DFT results

Mg2AgSn2 in I41/amd, +2.25% equibiaxial strain in (100) by PBEsol → DOS within ~0.2 eV of E_F 0.433 states/eV per atom, average in-plane stress (σ_xx + σ_yy)/2 (tensile > 0) 1.490 GPa
HfBiCl, two-dimensional crystal by PW91 → DOS within ~0.2 eV of E_F 0.596 states/eV per atom
Al2NP in P-3m1 by TPSS → DOS within ~0.2 eV of E_F 0.298 states/eV per atom, average Fermi velocity 9.791 10⁵ m/s
MnTe in Fm-3m, at 3 GPa by PBE → DOS within ~0.2 eV of E_F 0.678 states/eV per atom, average Fermi velocity 5.380 10⁵ m/s, DOS spin polarization near E_F -27.04 %, maximum local spin moment 4.102 Bohr magnetons, relative enthalpy ΔH (vs. zincblende) -126.2 meV/atom [measured: MnTe (P63/mmc) at ambient pressure: ordered moment = 4.35 μB (single crystal, for Mn, single-crystal neutron diffraction at 90 K)]
RhCo4Ni in Cm, +1% biaxial strain in the (001) plane by PBE → DOS within ~0.2 eV of E_F 1.023 states/eV per atom, DOS spin polarization near E_F -56.41 %, maximum local spin moment 1.761 Bohr magnetons, elastic strain energy 2.222 meV/atom, average in-plane stress (σ_xx + σ_yy)/2 (tensile > 0) 3.161 GPa
MoVS2Se2 in P3m1 by LAK → DOS within ~0.2 eV of E_F 0.127 states/eV per atom, DOS spin polarization near E_F -62.33 %, maximum local spin moment 0.971 Bohr magnetons
SnPbGe2 in Pmm2 by PBEsol → DOS within ~0.2 eV of E_F 0.192 states/eV per atom, average Fermi velocity 5.677 10⁵ m/s
Co3NiSi2 in Amm2 by PBEsol → DOS within ~0.2 eV of E_F 0.870 states/eV per atom, DOS spin polarization near E_F -26.66 %, maximum local spin moment 0.685 Bohr magnetons
Nb2SiAs in P63/mmc by PBEsol → DOS within ~0.2 eV of E_F 0.419 states/eV per atom
SnSi3Ge4 in R3m by LDA → DOS within ~0.2 eV of E_F 0.062 states/eV per atom
Ni2Si in Fm-3m, lattice parameters set to Pd2Si values by WC → DOS within ~0.2 eV of E_F 0.867 states/eV per atom, average Fermi velocity 3.863 10⁵ m/s, maximum local spin moment 0.000 Bohr magnetons
AgCuAl2 in Imm2, on the lattice of NiCuAl2 by PBEsol → DOS within ~0.2 eV of E_F 0.221 states/eV per atom, average Fermi velocity 8.382 10⁵ m/s
ordered Sr0.5Ca0.5NbO3 in P4/mmm by PBEsol → DOS within ~0.2 eV of E_F 0.232 states/eV per atom
Nb2SiC in P4/mmm, -1% equibiaxial strain in (001) by r²SCAN → DOS within ~0.2 eV of E_F 0.487 states/eV per atom, average Fermi velocity 6.190 10⁵ m/s
ordered Ga0.5In0.5As0.5Sb0.5 in C2/m by PBE → DOS within ~0.2 eV of E_F 0.375 states/eV per atom
Ge9C in R3m by revTPSS → DOS within ~0.2 eV of E_F 0.075 states/eV per atom
MnP-type NiSi by AM05 → DOS within ~0.2 eV of E_F 0.257 states/eV per atom
Ni2Cu3 in C2/m by r²SCAN (remark: doubtful: the average over energy may be far from the value at the Fermi level itself, and can even change the other way) → DOS within ~0.2 eV of E_F 0.729 states/eV per atom
ZrNbTi2Si4 in Pmm2, P = 5 GPa by r²SCAN → DOS within ~0.2 eV of E_F 0.498 states/eV per atom
PtMn in P4/mmm, (110) in-plane biaxial strain of +1%, no out-of-plane cell relaxation by optB88-vdW (remark: not the ground state) → DOS within ~0.2 eV of E_F 0.481 states/eV per atom, average Fermi velocity 5.504 10⁵ m/s, DOS spin polarization near E_F -33.77 %, maximum local spin moment 3.819 Bohr magnetons, elastic strain energy 3.371 meV/atom, average in-plane stress (σ_xx + σ_yy)/2 (tensile > 0) 3.678 GPa [measured: unstrained PtMn (tetragonal, P4/mmm): ordered moment = 4.3 μB (for Mn, 290 K)]
TaSi2 in I4/mmm by WC → DOS within ~0.2 eV of E_F 0.274 states/eV per atom, average Fermi velocity 7.677 10⁵ m/s
LaAgZn in P-6m2 by revPBE+D3(BJ) → DOS within ~0.2 eV of E_F 0.599 states/eV per atom
purple plague (AuAl2) by PBEsol → DOS within ~0.2 eV of E_F 0.301 states/eV per atom, average Fermi velocity 10.96 10⁵ m/s, melting temperature 1208 K [measured: melting point = 1060 °C (CaF2 type)]
ordered HgSiS1.5Te1.5 in C2/m by r²SCAN+rVV10 (remark: doubtful) → DOS within ~0.2 eV of E_F 0.304 states/eV per atom
L12 Fe3Pt in Pm-3m by r²SCAN → DOS within ~0.2 eV of E_F 0.959 states/eV per atom, average Fermi velocity 3.221 10⁵ m/s, DOS spin polarization near E_F -73.82 %, maximum local spin moment 2.985 Bohr magnetons [measured: ordered moment = 2.7 μB (ordered fcc, for Fe)]
K2AuInI6 in P4/mmm by PBE (remark: doubtful) → DOS within ~0.2 eV of E_F 0.112 states/eV per atom
Hf2TiCN2 in I4mm, +1% equibiaxial strain in (001) by PBE → DOS within ~0.2 eV of E_F 0.329 states/eV per atom
NiAs-type TiSb by PBE → DOS within ~0.2 eV of E_F 0.940 states/eV per atom, average Fermi velocity 2.434 10⁵ m/s
NbWO4 in Cmmm, +1.5% axial strain in the [100] direction by LAK → DOS within ~0.2 eV of E_F 0.465 states/eV per atom
PbSi3CGe3 in R3m, lattice parameters set to SnSi3CGe3 values by r²SCAN → DOS within ~0.2 eV of E_F 0.123 states/eV per atom
Sr2TiNbO6 in P4/mmm, +3% equibiaxial strain in (001) by WC → DOS within ~0.2 eV of E_F 0.227 states/eV per atom
ordered W0.8Mo0.2N in Cm, +2% axial strain in the [100] direction by WC → DOS within ~0.2 eV of E_F 0.554 states/eV per atom